Computed values

At the DFT-HSE06 level, paraelectric hexagonal YGaO3 shows a calculated band gap of 4.38 eV.

At the DFT-HSE06 level, intermetallic TiCoPtIn in F-43m shows a calculated band gap of 0.00 eV.

At the DFT-HSE06 level, Ni2 O6 Sr1 Te1 in R3 shows a calculated band gap of 3.35 eV.

According to DFT-HSE06, F5 N1 Sr4 in Immm has a calculated band gap of 2.73 eV.

At the DFT-HSE06 level, Co8RuS8 in Fm-3m shows a calculated band gap of 0.27 eV.

According to DFT-HSE06, C2H6KO6P in P2_1/c has a calculated band gap of 7.00 eV.

At the DFT-HSE06 level, NdBN2 in R-3c (remark: 4f levels left out) shows a calculated band gap of 3.20 eV.

At the DFT-HSE06 level, the thorium plutonium sulfide ThPuS2 in R-3m shows a calculated band gap of 0.00 eV.

At the DFT-HSE06 level, H5 K4 O16 P1 S3 in P1 shows a calculated band gap of 7.33 eV.

According to DFT-r2SCAN, MoGa in P4/nmm has a calculated band gap of 0.00 eV.

At the GW (G0W0@r2SCAN) level, zircon-type ZrSiO4 shows a calculated band gap of 7.30 eV. In experiments on it, the band gap is 7.1 eV (estimate from synchrotron-excited luminescence spectra).

According to DFT-r2SCAN, intermetallic Ba2PtAg in P2_1/m has a calculated band gap of 0.00 eV.

At the DFT-HSE06 level, C16H12CdCl2N4O2 in C2/c shows a calculated band gap of 4.06 eV.

At the r2SCAN+rVV10 level, the sodium thallium plutonium bromide NaTlPuBr6 in P-31c shows a calculated band gap of 0.45 eV.

At the r2SCAN+rVV10 level, C9H7N3OS in P-1 shows a calculated band gap of 2.36 eV.

According to GW (G0W0@r2SCAN), Ag1 P1 S3 in C2/m has a calculated band gap of 2.71 eV.